DFT results

According to LDA, TiIr in Pm-3m (at 12 GPa) (remark: doubtful) has a ⟨v_F⟩ of 3.009 10⁵ m/s. At the PBEsol level, Cu2ZnSi2 in C2/m (remark: without LO-TO splitting) shows a top zone-centre optical mode of 456 cm^-1. At the PET-MAD-S 1.6 (machine-learned potential) level, CaAl2Po4 in I422, tetragonal shows an incompressibility of 25 GPa. At the r2SCAN level, Sn2InTe4 in P2/m, monoclinic shows an E_form of -0.24 eV per atom. At the rVV10 level, ZrVS4 in P-3m1 shows a net magnetic moment μ of 0.17 μB per atom. According to r2SCAN+rVV10, La2ScGaO6 in C2/m, monoclinic has a hole effective mass (harmonic mean over directions) of 1.241 m_e. At the HSE06 level, MnNiCu5 in Cm, monoclinic (remark: not the ground state) shows a net magnetic moment μ of 0.62 μB per atom. At the rev-vdW-DF2 level, PbS in P6_3mc, hexagonal (biaxially strained by -1% in the (0001) plane) (remark: doubtful: the gap is so narrow that the bands may be inverted) shows a hole effective mass (harmonic mean over directions) of 0.231 m_e. In the lab, unstrained PbS (halite, Fm-3m) shows a hole mass of 0.1 m_e (density-of-states). According to optB86b-vdW, LiNbFeSn in F-43m, cubic (remark: without LO-TO splitting) has a top zone-centre optical mode of 456 cm^-1. At the PBEsol level, double perovskite Sr2CrTaO6 (FM spin arrangement) shows a net magnetic moment μ of 0.30 μB per atom. At the PBEsol level, Co2PdFe9 in P4/mmm, tetragonal shows a density of states within about 0.4 eV of the Fermi energy of 0.818 states/eV per atom, a spin polarisation in the vicinity of the Fermi level of -22.67 % and a max. atomic spin moment m_s of 2.655 Bohr magnetons. At the r2SCAN level, NaLiGe2Cl6 in R3, rhombohedral shows a mean atomic volume of 27.4 Å3/atom. At the PBEsol level, Pt2Ni3Al5 in C2/m, monoclinic (biaxially strained by -1.5% in the (001) plane) shows a mean atomic volume of 12.6 Å3/atom. At the PET-OMat-S (machine-learned potential) level, Co4AgIr in P4/mmm, tetragonal shows a C44 of 102.6 GPa, a Hill-averaged Poisson ratio of 0.280, an aggregate compressional wave velocity V_P of 4.780 km s⁻¹, a polycrystalline transverse sound velocity of 2.642 km s⁻¹ and a Debye temperature Θ_D from the average sound velocity of 375.6 K. At the PBEsol level, Al5As4Sb in I-4, tetragonal (under uniaxial strain of +2.25% in the [001] direction) shows a hole effective mass (harmonic mean over directions) of 0.220 m_e, an elastic strain energy of 2.575 meV atom⁻¹ and a uniaxial tensile stress (negative in compression) of 1.585 GPa. According to PET-OMAD-S (machine-learned potential), Li2AlGaSe4 in I-4, tetragonal has an arithmetic mean of the Voigt and Reuss shear moduli of 16.84 GPa, a VRH-averaged elastic modulus E of 43.98 GPa, a C11 of 53.27 GPa, a C12 of 25.16 GPa, a C13 of 32.78 GPa and a C33 of 52.42 GPa. According to MS0, Ti3GeN2 in P6_3/mmc, hexagonal (-2.25% (11-20) biaxial strain, out-of-plane dimension fixed) has a density of states within about 0.4 eV of the Fermi energy of 0.401 states/eV per atom. According to LDA, CaMgSi2P4 in I-4, tetragonal has a calculated direct band gap of 1.262 eV. According to HSE06, ScO2 in C2/m, monoclinic (+2.4% (001) biaxial strain, out-of-plane dimension fixed) has a calculated direct band gap of 5.335 eV, a hole effective mass (harmonic mean over directions) of 2.025 m_e and a mean biaxial stress (tension positive) of 9.539 GPa. According to TASK, BaMg2P2O8 in P-3 (-1% biaxial strain in the (0001) plane) has a CBM effective mass of 0.55 m_e. At the PBEsol+SOC level, Mn2RuGa in P4/mmm, tetragonal shows a density of states within about 0.4 eV of the Fermi energy of 0.726 states/eV per atom, a max. atomic spin moment m_s of 3.077 Bohr magnetons and a magnitude of the largest atomic orbital magnetic moment of 0.021 Bohr magnetons. At the r2SCAN level, MnWO4 in P2/c shows a hole effective mass (harmonic mean over directions) of 1.032 m_e and a max. atomic spin moment m_s of 4.470 Bohr magnetons. As measured, it has an ordered moment of 4.42 μB (for Mn). According to r2SCAN, Cd5Mg3S7Te in Cm has a CBM effective mass of 0.21 m_e. At the LAK level, W3MoO12 in Pmm2, orthorhombic (remark: doubtful) shows a hole effective mass (harmonic mean over directions) of 1.614 m_e. At the PBEsol level, NiAgPd2In2 in P3m1 shows an E_form of -0.31 eV per atom. According to HSE06, chalcopyrite AgGaSe2 in I-42d has a mean atomic volume of 25.1 Å3/atom. Measurements on AgGaSe2 (I-42d) find a volume of 24.42 Å³/atom (diffraction). According to AM05, AgCd2InSe4 in I-42m has a C33 of 64.74 GPa, a C44 of 21.38 GPa, a Hill-averaged Poisson ratio of 0.376, an aggregate compressional wave velocity V_P of 3.602 km s⁻¹, a polycrystalline transverse sound velocity of 1.607 km s⁻¹ and a Debye temperature Θ_D from the average sound velocity of 177.5 K. At the r2SCAN+D3(BJ)-ATM level, C6H11AuCl2S3 in P2_12_12_1, orthorhombic shows a hole effective mass (harmonic mean over directions) of 4.903 m_e. According to PBEsol, ZnHgSSe in P3m1, trigonal (-4.5% (10-10) biaxial strain, out-of-plane dimension fixed) has a lowest q = 0 optical phonon frequency ν_opt (minus sign if imaginary) of 17.16 cm^-1. According to r2SCAN, CaBi2TiO6 in R3, rhombohedral (at 8 GPa) (remark: doubtful) has a CBM effective mass of 1.32 m_e. According to rVV10, C4H10F4GeS2 in P2_1/c, monoclinic (at 4.5 GPa) (remark: doubtful) has a hole effective mass (harmonic mean over directions) of 7.184 m_e. According to rev-vdW-DF2, Ti2SnS3Se3 in P3m1, trigonal (under uniaxial strain of -1% in the [1-100] direction) has a density of states within about 0.2 eV of the Fermi energy of 0.203 states/eV per atom, an elastic strain energy of 0.835 meV atom⁻¹ and a uniaxial tensile stress (negative in compression) of -1.101 GPa.